First-principles data

We ran PBEsol on t-O2Zr(100) (t_film = 9.0 Å) and found that its electron affinity is 2.12 eV. When O2Zr (phase not stated) is measured, the electron affinity is 2.5 eV.

We ran PBE on a (010) slab of titanium silicide (TiSi) (thickness of about 8 Å, with substitution of the outermost Ti by Mo) and found that its density of states within about 0.2 eV of the Fermi level is 0.774 states/eV per atom, its spin polarisation near the Fermi level is -2.84 % and its largest spin moment on one atom is 0.090 μB.

We ran PBE on AsNb3P3Ta (space group Pmm2) and found that its shear modulus (Hill average) is 106.6 GPa, its Young's modulus (Hill average) is 268.3 GPa and its Poisson's ratio (Hill average) is 0.258.

We ran PBEsol on the (001) surface of bcc Fe (space group Im-3m) (12.7 Å film) and found that its work function is 3.96 eV. As measured, it has a work function of 4.68 eV (bcc, single crystal, (001) face).

When a (001)-oriented surface of bismuth gallium oxide (BiGaO3) (space group C2/m) (t_film = 6.9 Å) is calculated with PBE, the electron affinity is 3.08 eV.

We ran PBEsol on GeO8Si2Sn (space group Cmmm) and found that its calculated widest gap near the Fermi level is 2.485 eV and its calculated gap between filled and empty levels is 2.485 eV.

We ran LDA on α-Zr(11-20) (t_film = 8.0 Å) and found that its work function is 3.39 eV. In experiments on Zr (α, P63/mmc), the work function is 4.05 eV.

When B incorporated on the C sublattice in WC-type CTa (1/18 substitution) is calculated with PBEsol, the lattice constant a is 3.031 Å, the lattice constant c is 2.869 Å, the mean distance from the doped site to its 6 nearest neighbours is 2.309 Å and the change in volume per atom is 0.636 %.

When Si5C3Ge2 (space group Cm) is calculated with PET-MAD-S 1.6 (machine-learned potential), the formation energy is 0.17 eV/atom.

We ran rev-vdW-DF2 on a sheet of WMoSTe3 (space group Pmc21) (2 layers) and found that its calculated band gap is 0.64 eV.

When a neutral In-site vacancy in indium arsenide (InAs) (space group P3m1) (36-atom simulation cell, As-rich chemical potentials) is calculated with LDA (remark: doubtful: it includes the strain energy of another functional's geometry), the formation energy is 3.18 eV.

When Sn3PtSe8 (space group R-3m) is calculated with PBEsol (remark: doubtful: the gap is so narrow that the bands may be inverted), the hole mass (harmonic mean over directions) is 0.808 m_e.

We ran PBE on zincblende TeZn(110) (t_film = 6.6 Å) and found that its calculated band gap is 1.68 eV. Experiment gives bulk TeZn (F-43m) a band gap of 2.3 eV (bulk).

We ran PBEsol on intermetallic LaYAl6(11-20) (space group P-6m2) (t_film = 16.1 Å) and found that its mean distance to the nearest neighbour is 2.827 Å, its distance between the film's outermost nuclei is 15.48 Å and its shortest distance between two atoms is 2.706 Å.

We ran r2SCAN on a (11-20) slab of chromium nickel telluride (CrNiTe2) (around 8 Å in thickness) (remark: doubtful) and found that its net magnetic moment is 0.90 μB/atom.

When Br2Cs2I4Sn(101) (space group I4/mmm) (t_film = 6.8 Å) is calculated with HSE06@PBE, the calculated smallest direct gap is 1.601 eV. Experimentally, Br2Cs2I4Sn (alloy, Fm-3m) has an optical gap of 1.4 eV (film, UV-vis-NIR absorption edge).

We ran PBE on Sb incorporated on the Si sublattice (next to 4 Si) in CSi3 (space group P-4m2) (doped with 3.33% antimony) and found that its density of states within about 0.4 eV of the Fermi level is 0.116 states/eV per atom.

When Sb incorporated on the Si sublattice (6-fold site) in Ge3N8Si3 (space group Imm2) (1/6 substitution) is calculated with PBEsol, the calculated widest gap near the Fermi level is 1.731 eV and the calculated gap between filled and empty levels is 0.000 eV.

When fcc Cu is calculated with PBEsol, the volume is 11.4 Å³/atom. In experiments on it, the volume is 11.58 Å³/atom (diffraction).

When Br3ClK4 (space group Im-3m) is calculated with PBEsol, the static dielectric constant is 10.6.

We ran PBE on the (11-20) surface of hexagonal WO3 (space group P6/mmm) (12.3 Å film) and found that its electron affinity is 6.31 eV. As measured, WO3 (P21/c) has an electron affinity of 6.4 eV.

When a neutral C-site vacancy in hafnium titanium carbide (HfTiC2) (space group R-3m) (relative to the pure elements, supercell of 28 atoms) is calculated with r2SCAN, the formation energy is 1.26 eV.

We ran PW91 on zincblende GaN(110) (space group F-43m) (t_film = 6.4 Å) and found that its ionization energy is 5.86 eV. As measured, GaN (P63mc) has an ionisation energy of 7.5 eV (p-type; sum of electron affinity and band gap).

We ran SevenNet-l3i5 (machine-learned potential) on a neutral N-site vacancy (site 1 of 5) in CHf5N5Ta (space group P3m1) (relative to the pure elements, supercell of 36 atoms) and found that its formation energy is 2.05 eV.

When Cd substituting for Al (site 2 of 2) in InAl3As4 (space group I4/mmm) (1 in 12) is calculated with PBEsol, the substitution energy is 0.74 eV.

When a free-standing 2D crystal of BiITe (space group P3m1) (2L) is calculated with GLLB-SC, the calculated smallest direct gap is 2.377 eV. When bulk BiITe (P-3m1) is measured, the band gap is 0.38 eV.

We ran HSEsol on a sheet of PtS2 (space group P-3m1) (2 layers) and found that its electron affinity is 4.69 eV.

When the (110) surface of Pb2TeS (space group P4/mmm) (12.6 Å film) is calculated with LDA (VWN) (remark: doubtful: it includes the strain energy of another functional's geometry), the surface energy is 0.20 J/m2.

We ran LDA on the (11-20) surface of HgZnSeTe (space group R3m) (4.2 Å film) and found that its mean distance to the nearest neighbour is 2.466 Å, its distance between the film's outermost nuclei is 3.018 Å and its shortest distance between two atoms is 2.343 Å.

We ran PBE on Nb incorporated on the Zr sublattice in intermetallic Zr2MoRh3 (space group R-3m) (-1.5% equibiaxial strain in (0001) ∥ cubic {111}, replacing 1 in every 8) and found that its density of states within about 0.4 eV of the Fermi level is 0.917 states/eV per atom.

We ran PBEsol on Al2IrRhRu2Ti2 (space group I4mm) and found that its volume is 13.8 Å³/atom.

We ran revPBE on Hf incorporated on the Ti sublattice (next to 3 S and 3 Se) in S2SeTi3 (space group P-6m2) (1/12 substitution) (remark: doubtful: it includes the strain energy of another functional's geometry) and found that its substitution energy is 0.05 eV.